Computed values

crystal  symmetry  system  theory  remark  calculated VBM–CBM gap [eV]  lab value
CoNiGeSi  Pmc2<sub>1</sub>  -  r2SCAN  -  0.00  -
atokite (Pd<sub>3</sub>Sn)  -  -  RPBE  -  0.00  -
8H-silicon carbide  -  uniaxial [0001] strain of -3%  HSE06+D4  -  2.45  unstrained SiC (8H, P63mc): band gap 2.86 eV (indirect, exciton gap)
AuGa<sub>2</sub>  Fm-3m  -  PW91+SOC  -  0.00  band gap 0 eV (CaF2 type, a metal, no gap)
Na<sub>2</sub>TaNbO<sub>6</sub>  P4/mmm  -  HSE06@PBE  -  3.58  -
Cu<sub>2</sub>AlGaS<sub>4</sub>  I-4  -  r2SCAN+D4  -  1.77  -
TaOsAgZn  P4mm  pressure: 8 GPa  revPBE  -  0.00  -
Cu2In2SSe3  C2  -  PW91  doubtful: the gap is so narrow that the bands may be crossed or inverted  0.03  CuInSe1.5S0.5 (alloy, I-42d): band gap 1.1 eV (film, 295 K, optical transmission)
MgAl<sub>2</sub>HfO<sub>6</sub>  Pmma  ordering with Pmma symmetry, 33% of pairs unlike  PBEsol  -  2.65  -
Mo<sub>2</sub>S<sub>3</sub>Se  P3m1  -  GW (G0W0@PBE)  -  1.12  Mo2S3Se (alloy, P63/mmc): optical gap 1.79 eV (1 layer, photoluminescence)
HgCdTe2  R3m  -  SCAN  -  0.00  -
Pb<sub>2</sub>ScNbO<sub>6</sub> (lead scandium niobate)  Amm2  -  AM05  -  2.77  Pb2ScNbO6 (alloy, Pm-3m): band gap 3.2 eV (optical absorption edge)